LaOCl (P4/nmm): theory against experiment

Volume. Experiment gives 19.46 Å³/atom (diffraction) and 19.47 Å³/atom (293 K, diffraction). Calculations give 19.52 Å³/atom with PBE+D3, 18.89 Å³/atom with GGA-PBEsol, 18.67 Å³/atom with PBEsol+D3, 19.85 Å³/atom with SevenNet-0 (machine-learned potential), 19.55 Å³/atom with PET-MAD-S 1.6 (machine-learned potential), 19.06 Å³/atom with WC, 19.38 Å³/atom with r2SCAN+D4, 20.07 Å³/atom with GGA-PBE, 18.34 Å³/atom with LDA, 18.92 Å³/atom with PBEsol+U, 19.17 Å³/atom with CHGNet 0.3.0+D3(BJ) (machine-learned potential), 19.46 Å³/atom with SCAN, 19.85 Å³/atom with PET-OMat-S (machine-learned potential) and 19.64 Å³/atom with r²SCAN.

Lattice constant a. In the lab it is 4.119 Å (PbFCl type) and 4.113 Å (PbFCl type, X-ray diffraction). Calculations give 4.071 Å with GGA-PBEsol and 4.034 Å with LDA.

Lattice constant c. Experiment gives 6.865 Å (PbFCl type), 6.883 Å, 6.871 Å (PbFCl type, X-ray diffraction) and 6.88 Å (301 K, X-ray powder diffraction). Calculations give 6.763 Å with LDA and 6.839 Å with GGA-PBEsol.